Simulation summary

## CsNa₂RbS₂ (No. 99)
vdW-DF2 results
remark: without LO-TO splitting
highest Γ-point phonon frequency: 211 cm^-1

## Cs2Rb2BeP2 (R-3m)
DFT (PBEsol) results
conduction-band effective mass: 0.29 m0

## CuIr₂Rh₂ (No. 8)
r2SCAN meta-GGA results
lowest q = 0 optical phonon frequency ν_opt (minus sign if imaginary): 142.9 cm^-1

## AlAs₄B₃Ga₂N₂ (No. 8)
PBEsol+D3(BJ) results
remark: doubtful: it includes the strain energy of another functional's geometry
formation energy: -0.13 eV/atom

## AlLa₂ (No. 15)
HSE06 hybrid DFT results
calculated band gap Eg: 0.00 eV

## AuCaCuGe₂ (No. 119)
r2SCAN meta-GGA results
room-temperature resistivity: 17.0 μΩ·cm

## Ba₂HfO₁₀Si₂Zr (No. 2)
vdW-DF results
remark: doubtful
hole effective mass (harmonic mean over directions): 2.342 m0

## AsLaPd (No. 109)
MS-PBEl results
N(E) within ~0.2 eV of EF: 0.436 states/eV per atom

## ilmenite-type CaO₃Sn
r2SCAN meta-GGA results
calculated density: 5.136 g/cm3
nearest-neighbor distance averaged over all atoms: 2.102 Å
a-axis lattice constant: 5.502 Å
lattice parameter c: 15.30 Å
⟨dNN⟩ (Ca site, 6-fold coordination): 2.373 Å
measured: a = 5.487, c = 15.287 Å (diffraction); CaO3Sn (perovskite type, Pnma): density 5.572 g/cm³ (X-ray cell volume)

## Ba₅In (No. 123)
HSE12 results
bulk modulus: 10 GPa

## Fr₂I₆MgZn (No. 164)
HSE06 hybrid DFT results
calculated density: 5.030 g/cm3
nearest-neighbor distance averaged over all atoms: 3.141 Å
a-axis lattice constant: 8.386 Å
lattice parameter c: 7.031 Å
average nearest-neighbor distance around Mg (CN = 6): 2.915 Å
average nearest-neighbor distance around Zn (CN = 6): 2.872 Å

## KO₂Sb (No. 15)
HSE06 hybrid DFT results
calculated band gap Eg: 2.92 eV

## Cs₄F₅Tl (No. 79)
r²SCAN+D4 results
conduction-band effective mass: 1.59 m0

## FeHfRuSc (No. 216)
DFT (PBEsol) results
lowest q = 0 optical phonon frequency ν_opt (minus sign if imaginary): 167.0 cm^-1

## Se₂TeY₂ (No. 71)
GAM results
remark: doubtful
hole effective mass (harmonic mean over directions): 0.599 m0

## keutschite (AgAsCu₂S₄)
PET-OMAD-S (machine-learned potential) results
lowest q = 0 optical phonon frequency ν_opt (minus sign if imaginary): 40.52 cm^-1
average κL at 300 K: 1.894 W m⁻¹ K⁻¹
lattice thermal conductivity perpendicular to the c axis at 300 K: 2.041 W m⁻¹ K⁻¹
κL along the c axis at 300 K: 1.600 W m⁻¹ K⁻¹
isotropic average of the lattice thermal conductivity tensor at 300 K in the absence of isotopic disorder: 1.900 W m⁻¹ K⁻¹

## C₄Cs₂KPt₂Rb (No. 8)
LAK results
remark: doubtful
hole effective mass (harmonic mean over directions): 0.401 m0

## WAs2 (C2/m), +2.4% biaxial strain in the (010) plane
HSE06 hybrid DFT results
volume: 17.2 Å3/atom

## Al₂Co (No. 63)
LDA (VWN) results
N(E) within ~0.2 eV of EF: 0.449 states/eV per atom

## HfN₆WZr₄ (No. 156)
r2SCAN meta-GGA results
N(E) within ~0.4 eV of EF: 0.335 states/eV per atom

## GeSi₉Sn₂ (No. 156)
OFR2 results
volume: 22.2 Å3/atom

## LuScAs2O8 (I-4m2), +3% shear strain between [001] and [100]
r²SCAN+SOC results
E_strained − E_unstrained: 2.693 meV atom⁻¹
shearing stress: 2.381 GPa

## AgSbS2 (Pnma)
DFT (PBEsol) results
volume: 22.7 Å3/atom
measured: AgSbS2 (C2/c): volume 23.17 Å³/atom (diffraction)

## FLaTe (No. 187)
HSE06 hybrid DFT results
calculated lowest direct band-gap energy E_dir: 1.406 eV

## PtS₆SnTi (No. 156)
HSE06+D3(BJ) results
volume: 19.2 Å3/atom

## CrMn₂Ni (No. 225)
AM05 results
remark: doubtful
N(E) within ~0.2 eV of EF: 1.110 states/eV per atom
average electron speed at the Fermi level: 2.738 10⁵ m/s
spin polarization near the Fermi level: -15.62 %
maximum local spin moment: 3.438 μB

## AsTiZr (No. 139)
r²SCAN+D3(BJ)-ATM results
volume: 17.5 Å3/atom

## BaO (No. 186)
DFT (PBEsol) results
lowest q = 0 optical phonon frequency ν_opt (minus sign if imaginary): 40.51 cm^-1
mean electronic dielectric constant ε∞: 3.981
directionally averaged long-wavelength refractive index: 1.995
refractive index difference ne − no: 0.050
measured: BaO (Fm-3m): electronic permittivity 4 (298 K); BaO (rock-salt, Fm-3m): refractive index 1.98 (at 589 nm)

## AlPS₂SeTe (No. 1), 1 + 1 superlattice
r2SCAN meta-GGA results
hole effective mass (harmonic mean over directions): 0.848 m0
Γ-point frequency of the computational cell's topmost phonon branch: 507.4 cm^-1

## AgCaSi₂Zn (No. 119)
r2SCAN meta-GGA results
lowest q = 0 optical phonon frequency ν_opt (minus sign if imaginary): 88.35 cm^-1

## antiperovskite OSnSr₃ (No. 221), +2.4% biaxial strain in the (001) plane
HSE06 hybrid DFT results
remark: doubtful: the result may have an error that comes from the set-up or the analysis
avg. in-plane stress (+ = tension): 2.544 GPa

## Ni₂PtZn (No. 119)
r2SCAN meta-GGA results
lowest q = 0 optical phonon frequency ν_opt (minus sign if imaginary): 147.8 cm^-1